Computed values

Formula, Symmetry, Case, Functional, Remark, Result, measured
anatase HfO2, -, +1% [001] uniaxial strain, r²SCAN, without LO-TO splitting, highest-frequency Γ mode without LO–TO splitting 670 1/cm, unstrained HfO2 (P21/c): highest zone-centre phonon 773 cm⁻¹ (Raman scattering)
trigonal TaSi2C3, P3m1, "+2% uniaxial deformation along [0001], cell otherwise fixed", MACE-MPA-0 (machine-learned potential), without LO-TO splitting, highest-frequency Γ mode without LO–TO splitting 701 1/cm, -
1T-SiTe2, -, -, SCAN+rVV10, -, DOS within ~0.2 eV of EF 0.412 states/eV per atom; mean Fermi velocity ⟨vF⟩ 5.475 10⁵ m/s, -
monoclinic Sn2SiN4, P21/m, -, r²SCAN, -, mass per unit volume 5.296 g cm⁻³; mean nearest-neighbor separation 1.858 angstrom; unit-cell parameter a 8.416 angstrom; b-axis lattice constant 3.233 angstrom; c 8.446 angstrom; β (conventional cell) 118.7 deg, -
Li2VI3F, Immm, -, HSE, -, formation energy per atom -1.56 eV atom⁻¹, -
tetragonal Tl2PBi, I-42d, same cell size and shape as In2PBi, GGA-PBEsol, -, DOS within ~0.2 eV of EF 0.108 states/eV per atom, -
tetragonal YTa2Ru3 intermetallic, P4/mmm, -, GGA-PBEsol, -, "elastic stiffness coefficient c33 245.0 GPa; elastic stiffness coefficient c44 61.47 GPa; ħω_p (directional average) 3.649 eV; bare in-plane plasma frequency ωp,ab 3.472 eV; Drude plasma energy ħω_p along the c axis 3.978 eV; direction-averaged resistivity scaling figure of merit (ρ0λ) 13.98 10⁻¹⁶ Ω m²", -
cubic copper nitride (Cu3N), Pm-3m, +0.75% (001) biaxial strain, PET-OMat-S (machine-learned potential), -, cell volume per atom 14.0 Å3/atom, unstrained Cu3N (Pm-3m): volume 13.87 Å³/atom (diffraction)
Cu2ZnPbSe4, I-4, -, PET-OMat-S (machine-learned potential), -, cell volume per atom 24.6 Å3/atom, -
rhombohedral LaLuSbTe, R3m, -, optB86b-vdW, -, DOS within ~0.2 eV of EF 0.425 states/eV per atom; mean Fermi velocity ⟨vF⟩ 6.082 10⁵ m/s, -
tetragonal NbV3Pt6Zn2 intermetallic, I4mm, -, GGA-PBEsol, -, longitudinal sound speed in the polycrystalline material 5.116 km/s; isotropic aggregate VS 2.795 km/s; θD from elastic constants 383.1 K, -
monoclinic Ga4Al2SbAs5, C2, -, r²SCAN, -, cell volume per atom 19.5 Å3/atom, -